Simulation summary

[DFT (PBEsol)] HfAuGe [I4/mmm], lattice fixed to that of HfCuGe: density of electronic states g(E) within roughly 0.2 eV on either side of the Fermi level = 0.267 states/eV per atom
[Tersoff (force field)] high quartz (silica), uniaxial [112̄0] strain of +1%: strain energy E_s = 0.386 meV atom⁻¹, uniaxial stress (+ tensile, − compressive) = 0.873 GPa
[EAM (force field)] Ni₂Pd [P6̄m2]: elastic constant C44 = 38.48 GPa, Poisson's ratio from the Hill-averaged bulk and shear moduli = 0.338, polycrystalline longitudinal elastic wave velocity v_l = 4.542 km s⁻¹, speed of sound (shear waves, polycrystal) = 2.247 km s⁻¹, θ_D^el = 323.2 K
[PBE+D3(BJ)] WSSe [P3̄m1], +4.5% shear deformation between [11̄00] and [112̄0]: mean distance to the closest neighbouring atom = 2.436 Å, min. W–1NN distance = 2.397 Å, d_max from W to its first coordination shell = 2.548 Å
[PET-OMAD-S (machine-learned potential)] HfZr2NbO8 [P-4m2], -0.75% biaxial strain in the (001) plane: strain energy E_s = 2.273 meV atom⁻¹, half-trace of the in-plane stress tensor (compression negative) = -4.500 GPa
[DFT (PBEsol)] MnP-type tungsten phosphide: density of electronic states g(E) within roughly 0.2 eV on either side of the Fermi level = 0.398 states/eV per atom
[rigid-ion Morse (force field)] Sn2GeSiO8 [Pm], +1% biaxial strain in the (001) plane: strain energy E_s = 2.340 meV atom⁻¹, half-trace of the in-plane stress tensor (compression negative) = 3.599 GPa
[revTPSS] Pt₄AgZnIn₂ [P4/mmm]: density of electronic states g(E) within roughly 0.2 eV on either side of the Fermi level = 0.227 states/eV per atom
[PBEsol+D3(BJ)] ordered In₀.₅Ga₀.₅S, two-dimensional crystal (remark: doubtful): electron affinity (EA) = 3.8 eV
[r²SCAN+rVV10] cubic gallium nitride: bulk modulus B = 200 GPa; vs observed: GaN (P63mc): bulk modulus = 210 GPa (isotropic average of measured elastic constants)
[SevenNet-l3i5 (machine-learned potential)] NaAg2 [Fd-3m] (remark: without LO-TO splitting): highest optical phonon frequency at Γ = 183 cm⁻¹
[PBE+D3(BJ)] Ga₂SSe₂ [P3m1], external pressure of 3 GPa: unit-cell parameter a = 3.608 Å, c-axis length = 8.658 Å, calculated density = 5.604 g/cm3, mean distance to the closest neighbouring atom = 2.470 Å, average of the 6 shortest interatomic distances from the Ga site = 2.567 Å
[DFT (PBEsol)] ordered Sn₀.₁₂₅Si₀.₃₇₅Ge₀.₅ [Amm2], uniaxial [010] strain of -1.2%: unit-cell parameter a = 4.024 Å, b lattice parameter = 7.958 Å, c-axis length = 11.44 Å, calculated density = 4.473 g/cm3, mean distance to the closest neighbouring atom = 2.422 Å, min. Ge–1NN distance = 2.375 Å
[revPBE] NiFe [Pm3̄m]: density of electronic states g(E) within roughly 0.2 eV on either side of the Fermi level = 1.622 states/eV per atom, average electron speed at the Fermi level = 2.657 10⁵ m/s, spin polarization near E_F = -80.46 %, highest spin magnetic moment among all atomic sites = 2.943 Bohr magnetons, relative total energy (P4/mmm phase taken as zero) = 128.7 meV atom⁻¹; vs observed: Fe0.5Ni0.5 (alloy, Fm-3m): ordered moment = 2.6 μB (for Fe, neutron diffraction and magnetometry)
[DFT (PBEsol)] BaAlS₂F [P4/mmm] (remark: doubtful): density of electronic states g(E) within roughly 0.2 eV on either side of the Fermi level = 0.014 states/eV per atom
[DFT (PBE)] Cu6PbSb [P4/mmm]: density of electronic states g(E) within roughly 0.2 eV on either side of the Fermi level = 0.295 states/eV per atom
[PBE+D3(BJ)] CuBiS₂ [Pnma]: calculated density = 6.516 g/cm3, mean distance to the closest neighbouring atom = 2.367 Å, unit-cell parameter a = 6.178 Å, b lattice parameter = 3.894 Å, c-axis length = 14.26 Å, average of the 3 shortest interatomic distances from the Bi site = 2.645 Å; vs observed: density = 6.38 g/cm³ (emplectite), a = 6.141, b = 3.919, c = 14.524 Å (diffraction, on the paper's own axes)
[EAM (force field)] Co₃Pt₂Ni₃ [P4̄m2], +1.6% (001) biaxial strain: strain energy E_s = 2.653 meV atom⁻¹, half-trace of the in-plane stress tensor (compression negative) = 2.185 GPa
[DFT-LDA] MnPtPdNi [Pmmm]: net magnetic moment μ = 1.1 μ_B/atom
[DFT (PBE)] Li₁₆Nb₂N₈O [R3̄], +0.75% (112̄0) biaxial strain: volume = 10 Å³ per atom
[DFT-LDA] TiMoSe4 [P-6m2], +2% uniaxial strain along [0001]: volume = 20 Å³ per atom
[SevenNet-l3i5 (machine-learned potential)] Cs₂AuBiBr₆ [P4/mmm], external pressure of 2 GPa: volume = 35 Å³ per atom
[MACE-MPA-0 (machine-learned potential)] HfW₃Mo₂N₆ [P3̄m1]: volume = 10 Å³ per atom
[DFT (PBE)] beta-germanium nitride [P6₃/m], uniaxial [0001] strain of +2.4%: electron effective mass = 0.22 m_e